Simulation summary

PET-OMat-S (machine-learned potential) gives InTi3 in No. 123 an atomic volume of 18.5 A^3/atom.

DFT-PBEsol gives MnBa2TeO6 in No. 225 ((001) biaxial strain, ε = +1.5%) (remark: not the ground state) a minimum optical phonon frequency ω_min at the Γ point (imaginary modes negative) of 88.04 1/cm.

hybrid DFT (HSE06) gives Ga2ZnAg2 in No. 164 a calculated bandgap of 0.00 eV.

rVV10 gives Sn4S2Se5Te in No. 156 a minimum optical phonon frequency ω_min at the Γ point (imaginary modes negative) of 15.48 1/cm.

DFT (r2SCAN) gives CaSrRa2Br8 in No. 12 (uniaxial [010] strain of +1%) a minimum optical phonon frequency ω_min at the Γ point (imaginary modes negative) of -25.08 1/cm, a mean electronic dielectric constant ε∞ of 3.107 and a static refractive index n(0) averaged over directions of 1.763.

HLE17 predicts that orthorhombic BeSiN2 in Pna21 (at 5 GPa) has a calculated bandgap of 6.41 eV.

DFT-PBEsol predicts that SnHgAg2Se2Te2 in No. 42 has an E_form of -0.14 eV per atom.

HSE06+BSE gives β-Ge3N4 in P63/m a refractive index at 589 nm including excitonic effects of 2.214. Measurements on Ge3N4 (Fd-3m) find a refractive index of 2.4 (Brillouin scattering combined with laser ultrasonics).

SCAN predicts that Sn2Au2Ba in No. 139 ([110]–[001] shear strain: +3%) has a calculated bandgap of 0.00 eV.

B1WC gives IrSiS in No. 14 a calculated direct gap Eg,dir of 2.165 eV.

OFR2 predicts that Mg3S2Se in No. 71 has an atomic volume of 18.1 A^3/atom.

optPBE-vdW gives AgMoFr2Br6 in No. 225 an E_form of -1.28 eV per atom.